First-principles data

Calculations on Li7Sr2CuN4 (space group Imm2) with r²SCAN yield a theoretical least direct gap of 0.74 eV.
With HSE, we obtain for Ca2BiI (space group C2/c) a theoretical least direct gap of 1.56 eV.
Calculations on cubic Th3ZrO8 (space group Pm-3m, cubic) with HSE yield a theoretical least direct gap of 5.21 eV.
With r²SCAN, we obtain for cubic NaF (space group Pm-3m, cubic) a theoretical least direct gap of 7.40 eV. As measured, NaF (Fm-3m) has a band gap of 11.5 eV.
With HSE, we obtain for triclinic Na8(O2)(PO4)2 (space group P-1, triclinic) a theoretical least direct gap of 4.80 eV.
Calculations on tetragonal BaIn2Te4 (space group P4/nbm, tetragonal) with HSE yield a theoretical least direct gap of 1.55 eV.
Calculations on Rb2Cd2O3 (space group C2/m) with HSE yield a theoretical least direct gap of 2.15 eV.
With HSE, we obtain for zircon-type LuPO4 a theoretical least direct gap of 8.03 eV. As measured, LuPO4 (I41/amd) has a band gap of 8.27 eV (approximate).
With HSE, we obtain for tetragonal CaBe2N2 (space group I4/mcm, tetragonal) a theoretical least direct gap of 3.83 eV.
Calculations on CdTh(AsO4)2 (space group I-4m2) with HSE yield a theoretical least direct gap of 5.19 eV.
With HSE, we obtain for orthorhombic BiBO3 (space group Pnma, orthorhombic) a theoretical least direct gap of 4.92 eV.
With r²SCAN, we obtain for CsLi2F3 (space group P4/mmm) a theoretical least direct gap of 6.26 eV.
With r²SCAN, we obtain for cubic Li2O (space group Fm-3m, cubic) a theoretical least direct gap of 6.21 eV.
Calculations on orthorhombic K3VO4 (space group Pnma, orthorhombic) with r²SCAN yield a theoretical least direct gap of 4.31 eV.
Calculations on rhombohedral TlScTe2 (space group R-3m, rhombohedral) with r2SCAN+rVV10 yield a theoretical least direct gap of 0.61 eV.
With HSE, we obtain for sulvanite-type Cu3TaSe4 (space group P-43m) a theoretical least direct gap of 2.98 eV.
Calculations on Sr2InO3Cl (space group P4/nmm) with HSE yield a theoretical least direct gap of 4.61 eV.
Calculations on triclinic Cs5Mo4O13(OH)3 (space group P1, triclinic) with r²SCAN yield a theoretical least direct gap of 4.52 eV.
Calculations on monoclinic CrBrCl (space group Cm, monoclinic) with r2SCAN+rVV10 yield a theoretical least direct gap of 1.17 eV.
Calculations on cubic Na3TlI4 (space group Pm-3m, cubic) with HSE yield a theoretical least direct gap of 2.54 eV.
With r2SCAN+rVV10, we obtain for hexagonal LaPtH (space group P-6m2, hexagonal) a theoretical least direct gap of 1.46 eV.
Calculations on Ag2ZrCl6 (space group R-3) with HSE yield a theoretical least direct gap of 3.99 eV.
With r2SCAN+rVV10, we obtain for GdSeI (space group Pmmn) a theoretical least direct gap of 2.53 eV.
With HSE, we obtain for hexagonal CeSbH (space group P6_3/mmc, hexagonal) a theoretical least direct gap of 0.77 eV.
Calculations on Nb2O3Br4 (space group C2) with HSE yield a theoretical least direct gap of 2.89 eV.
Calculations on wittichenite (BiCu3S3) with HSE yield a theoretical least direct gap of 1.84 eV. Measurements on BiCu3S3 (P212121) find a smallest direct gap of 1.18 eV (film, 80 K, optical absorption onset).
Calculations on orthorhombic RbPbBiF6 (space group Cmcm, orthorhombic) with r²SCAN yield a theoretical least direct gap of 4.66 eV.
Calculations on double perovskite Ba2ScSbO6 with HSE yield a theoretical least direct gap of 5.40 eV. In experiments on it, the band gap is 4.2 eV (powder, diffuse reflectance).
Calculations on orthorhombic SnGeO3 (space group P2_12_12_1, orthorhombic) with HSE06+D3 yield a theoretical least direct gap of 3.81 eV, a density of 4.75 g/cm³ and an energy above competing phases of 152 meV/atom.
Calculations on beta-TaON (space group P2_1/c, monoclinic) with HSE yield a theoretical least direct gap of 3.37 eV. In experiments on it, the smallest direct gap is 2.67 eV (powder, optical).
With HSE, we obtain for rhombohedral LiIn(CO3)2 (space group R-3, rhombohedral) a theoretical least direct gap of 6.24 eV.
With r²SCAN, we obtain for TaMoS4 (space group Pmma) a theoretical least direct gap of 0.25 eV.